Formula  Symmetry  Functional  Remark  Result  observed
MnNi$_3$H$_4$  Pm$\bar{3}$m, no. 221  r2SCAN  -  site magnetic moment (max.) 3.13 Bohr magnetons; spontaneous magnetization 0.00 T; magnitude of the spin polarization at the Fermi level 0.0 %; lowest energy among non-FM spin configurations, referenced to FM -58.2 meV per magnetic atom  -
Mn$_3$Cr$_4$O$_{12}$  R3c, no. 161  r2SCAN+U  -  site magnetic moment (max.) 2.87 Bohr magnetons; spontaneous magnetization 1.30 T; lowest energy among non-FM spin configurations, referenced to FM 5.9 meV per magnetic atom  -
Ba$_2$MnFeO$_6$  R$\bar{3}$m, no. 166  r2SCAN+U  -  site magnetic moment (max.) 3.96 Bohr magnetons; spontaneous magnetization 0.36 T; lowest energy among non-FM spin configurations, referenced to FM -10 meV per magnetic atom  -
CaEu2H6  P-62m  r2SCAN  -  site magnetic moment (max.) 6.60 Bohr magnetons; spontaneous magnetization 1.43 T; lowest energy among non-FM spin configurations, referenced to FM 7 meV per magnetic atom  -
tetragonal Mn<sub>2</sub>CeSi<sub>2</sub>  No. 139  r2SCAN  the magnetic order is undecided  site magnetic moment (max.) 3.41 Bohr magnetons; magnitude of the spin polarization at the Fermi level 0.0 %  -
BaCoMnOS$_2$  P2$_1$/m, no. 11  r2SCAN  -  site magnetic moment (max.) 3.61 Bohr magnetons; spontaneous magnetization 0.00 T; lowest energy among non-FM spin configurations, referenced to FM -197 meV per magnetic atom  -
Pb2FeSbO6  C2/m  r2SCAN  -  site magnetic moment (max.) 3.90 Bohr magnetons; spontaneous magnetization 0.00 T; lowest energy among non-FM spin configurations, referenced to FM -62 meV per magnetic atom  -
Cs$_2$CuHg$_2$O$_4$  P$\bar{1}$, no. 2  r2SCAN+rVV10  -  site magnetic moment (max.) 0.62 Bohr magnetons; spontaneous magnetization 0.00 T; lowest energy among non-FM spin configurations, referenced to FM -2 meV per magnetic atom  -
lithium vanadyl silicate  P4/nmm, no. 129  r2SCAN+U  the magnetic order is undecided  site magnetic moment (max.) 0.71 Bohr magnetons; spontaneous magnetization 0.00 T; lowest energy among non-FM spin configurations, referenced to FM 0.0 meV per magnetic atom  ordered moment 0.55 μB (powder, for V, 1.5 K, polarised neutron diffraction)
AgAs2O6  P3112  r2SCAN  -  site magnetic moment (max.) 0.47 Bohr magnetons; spontaneous magnetization 0.00 T; lowest energy among non-FM spin configurations, referenced to FM -23 meV per magnetic atom  -
Zr$_2$TiFe$_3$Si$_3$  Ima2, no. 46  r2SCAN  -  site magnetic moment (max.) 2.18 Bohr magnetons; spontaneous magnetization 0.00 T; magnitude of the spin polarization at the Fermi level 0.0 %; lowest energy among non-FM spin configurations, referenced to FM -106 meV per magnetic atom  -
K$_2$Cu$_3$Cl$_2$F$_6$  R$\bar{3}$m, no. 166  r2SCAN+rVV10  -  site magnetic moment (max.) 0.76 Bohr magnetons  -
Na$_2$MnTeO$_6$  P2$_1$/c, no. 14  PBE  -  site magnetic moment (max.) 2.41 Bohr magnetons; spontaneous magnetization 0.32 T; lowest energy among non-FM spin configurations, referenced to FM 6 meV per magnetic atom  -
CoZnAl  Fdd2, no. 43  r2SCAN  -  site magnetic moment (max.) 0.86 Bohr magnetons; spontaneous magnetization 0.00 T; magnitude of the spin polarization at the Fermi level 0.0 %; lowest energy among non-FM spin configurations, referenced to FM -26.7 meV per magnetic atom  -
EuSiN2  P21/c  PBE  -  site magnetic moment (max.) 6.67 Bohr magnetons; spontaneous magnetization 1.49 T; lowest energy among non-FM spin configurations, referenced to FM 13 meV per magnetic atom  -
FeAl$_2$VO$_6$  R3, no. 146  r2SCAN  -  site magnetic moment (max.) 3.78 Bohr magnetons; spontaneous magnetization 0.38 T; lowest energy among non-FM spin configurations, referenced to FM -139 meV per magnetic atom  -
Ni$_2$PtO$_4$  Cmmm, no. 65  r2SCAN+U  -  site magnetic moment (max.) 1.69 Bohr magnetons; spontaneous magnetization 0.00 T; lowest energy among non-FM spin configurations, referenced to FM -84 meV per magnetic atom  -
Eu$_2$Pd$_5$Au  P4/mmm, no. 123  r2SCAN  the magnetic order is undecided  site magnetic moment (max.) 6.54 Bohr magnetons; spontaneous magnetization 0.00 T; magnitude of the spin polarization at the Fermi level 0.0 %; lowest energy among non-FM spin configurations, referenced to FM -2 meV per magnetic atom  -
BaCaFeN$_2$  C2/m, no. 12  r2SCAN  -  site magnetic moment (max.) 2.49 Bohr magnetons; spontaneous magnetization 0.00 T; lowest energy among non-FM spin configurations, referenced to FM -389 meV per magnetic atom  -
Fe2Se3  Pmmn  r2SCAN  -  site magnetic moment (max.) 3.28 Bohr magnetons; spontaneous magnetization 0.00 T; lowest energy among non-FM spin configurations, referenced to FM -452 meV per magnetic atom  -
NaCoN  P4/nmm, no. 129  r2SCAN  -  site magnetic moment (max.) 0.80 Bohr magnetons; spontaneous magnetization 0.00 T; magnitude of the spin polarization at the Fermi level 0.0 %; lowest energy among non-FM spin configurations, referenced to FM -10.4 meV per magnetic atom  -
FeMoO4  I41md  PBE+U  -  site magnetic moment (max.) 3.88 Bohr magnetons; spontaneous magnetization 0.00 T; lowest energy among non-FM spin configurations, referenced to FM -113 meV per magnetic atom  -
NiFe$_3$O$_5$F  C2, no. 5  r2SCAN+U  -  site magnetic moment (max.) 3.89 Bohr magnetons; spontaneous magnetization 0.00 T; lowest energy among non-FM spin configurations, referenced to FM -200 meV per magnetic atom  -
potassium ferrite  I$\bar{4}$, no. 82  r2SCAN+U  -  site magnetic moment (max.) 3.70 Bohr magnetons; spontaneous magnetization 0.00 T; lowest energy among non-FM spin configurations, referenced to FM -221 meV per magnetic atom  KFeO2 (Pbca): ordered moment 3.91 μB (for Fe)
LiMnTe$_2$  I$\bar{4}$2d, no. 122  PBE  -  site magnetic moment (max.) 3.78 Bohr magnetons; spontaneous magnetization 0.38 T; magnitude of the spin polarization at the Fermi level 100 %; lowest energy among non-FM spin configurations, referenced to FM 63 meV per magnetic atom  -
GdMnO$_4$  I4$_1$/amd, no. 141  r2SCAN+U  -  site magnetic moment (max.) 6.88 Bohr magnetons; spontaneous magnetization 0.00 T; lowest energy among non-FM spin configurations, referenced to FM -4 meV per magnetic atom  -
MnNi$_6$GeTe  Amm2, no. 38  r2SCAN+rVV10  -  site magnetic moment (max.) 3.56 Bohr magnetons; spontaneous magnetization 0.01 T; magnitude of the spin polarization at the Fermi level 29 %; lowest energy among non-FM spin configurations, referenced to FM -107 meV per magnetic atom  -
monoclinic ReO2  P21/c  r2SCAN  -  site magnetic moment (max.) 0.71 Bohr magnetons; spontaneous magnetization 0.00 T; magnitude of the spin polarization at the Fermi level 0.0 %; lowest energy among non-FM spin configurations, referenced to FM -26 meV per magnetic atom  -
VBr4  P-43m  r2SCAN+U  -  site magnetic moment (max.) 1.00 Bohr magnetons; spontaneous magnetization 0.00 T; lowest energy among non-FM spin configurations, referenced to FM -1 meV per magnetic atom  -
Mn$_2$Ni$_2$SiSb  I$\bar{4}$2d, no. 122  r2SCAN  -  site magnetic moment (max.) 3.58 Bohr magnetons; spontaneous magnetization 0.92 T; magnitude of the spin polarization at the Fermi level 39 %; lowest energy among non-FM spin configurations, referenced to FM 187 meV per magnetic atom  -
MoSi$_2$O$_5$(AsO$_4$)  Ccce, no. 68  r2SCAN+U  -  site magnetic moment (max.) 0.42 Bohr magnetons; spontaneous magnetization 0.00 T; lowest energy among non-FM spin configurations, referenced to FM -1 meV per magnetic atom  -
CrOsBr8  C2  r2SCAN+rVV10  -  site magnetic moment (max.) 2.68 Bohr magnetons; spontaneous magnetization 0.00 T; lowest energy among non-FM spin configurations, referenced to FM -41.8 meV per magnetic atom  -